Calculations on Ca4Ga2Al in R-3m with SevenNet-0 (machine-learned potential) yield a shear modulus (Hill average) of 8.46 GPa, a Young's modulus (Hill average) of 23.15 GPa, an elastic constant C11 of 44.54 GPa, an elastic constant C12 of 30.89 GPa, an elastic constant C13 of 17.44 GPa and an elastic constant C33 of 45.13 GPa.
With HSEsol, we obtain for NiGeO3 in R-3 an electron effective mass of 0.32 electron masses.
Calculations on Sb2S3 in P2_1/c (+1.6% biaxial strain in the (010) plane) with r²SCAN+D3(BJ) yield a volume of 26.7 Å³ per atom. In the lab, unstrained Sb2S3 (Pnma) shows a volume of 24.38 Å³/atom (293 K, diffraction).
With LDA, we obtain for AgCuIn2Se4 in I-4 (at 4 GPa) a volume of 24.1 Å³ per atom.
With SG4, we obtain for HfW in P4/nmm a lowest optical phonon at the zone centre (negative if imaginary) of 95.57 cm⁻¹.
With r²SCAN, we obtain for Zr2AuCu in Cmmm a calculated band gap of 0.00 eV.
Calculations on CdHgZn5O7 in R3m with N12 (remark: doubtful: it includes the strain energy of another functional's geometry) yield a formation energy of -1.16 eV per atom.
Calculations on TiMoSi3C5 in P3m1 with HSE06 yield a volume of 11.3 Å³ per atom.
Calculations on Pb4S2SeTe in P4mm (+1.5% uniaxial strain along [100]) with r²SCAN+SOC yield a volume of 30.1 Å³ per atom.
Calculations on NiSn2 in R-3m (on the lattice of AuSn2) with LDA (remark: doubtful) yield a mean Fermi velocity of 7.729 10⁵ m/s.
With r²SCAN, we obtain for AgCuAsO4 in I-4 a formation energy of -0.92 eV per atom.
Calculations on K2BiIO6 in Fm-3m with HSE06 yield a lattice constant a of 8.361 Å, a density of 5.796 g/cm³ and a mean distance to the nearest neighbour of 2.135 Å.